r2SCAN gives HfWN2 in P-6m2 (-3% uniaxial strain along [1-100]) a lattice constant a of 3.090 Å, a lattice constant c of 10.34 Å, a density of 14.85 g/cm³, a mean distance to the nearest neighbour of 2.178 Å, a shortest distance from W to its first shell of neighbours of 2.151 Å and a longest distance from W to its first shell of neighbours of 2.254 Å.
r2SCAN predicts that Se₅Sn₄Zn in #139 has a lattice constant a of 4.240 Å, a lattice constant c of 29.87 Å, a density of 5.784 g/cm³ and a mean distance to the nearest neighbour of 2.659 Å.
PBEsol predicts that C₂Si₂SnTi in #156 (at 2 GPa) has a lattice constant a of 3.076 Å, a lattice constant c of 10.21 Å, a density of 4.899 g/cm³, a mean distance to the nearest neighbour of 2.057 Å, a shortest distance from C to its first shell of neighbours of 1.868 Å and a longest distance from C to its first shell of neighbours of 1.897 Å.
PBEsol predicts that MnVAsSb in P3m1 has a lattice constant a of 3.634 Å, a lattice constant c of 5.949 Å, a density of 7.383 g/cm³ and a mean distance to the nearest neighbour of 2.517 Å.
rev-vdW-DF2 predicts that Cu₃O₈Sn₅ in #99 has a lattice constant a of 3.834 Å, a lattice constant c of 17.98 Å, a density of 5.730 g/cm³, a mean distance to the nearest neighbour of 2.118 Å, a shortest distance from O to its first shell of neighbours of 1.950 Å and a longest distance from O to its first shell of neighbours of 2.262 Å.
When AuCsI3 (I4/mmm) is measured, a = 8.285, c = 12.085 Å (tetragonal distorted perovskite, single crystal, 298 K, single-crystal X-ray diffraction). r2SCAN gives tetragonal AuCsI₃ in #139 a lattice constant a of 8.363 Å, a lattice constant c of 12.26 Å, a density of 5.506 g/cm³ and a mean distance to the nearest neighbour of 2.967 Å.
PBE gives C₂FeSiV₄ in #140 a lattice constant a of 5.725 Å and a lattice constant c of 10.31 Å.
PBEsol predicts that Al₂GaIn₂N₅ in #160 (-2.4% biaxial strain in the (0001) plane) has a lattice constant a of 3.198 Å, a lattice constant c of 41.08 Å, a density of 5.796 g/cm³, a mean distance to the nearest neighbour of 1.930 Å, a shortest distance from Al to its first shell of neighbours of 1.856 Å and a longest distance from Al to its first shell of neighbours of 1.936 Å.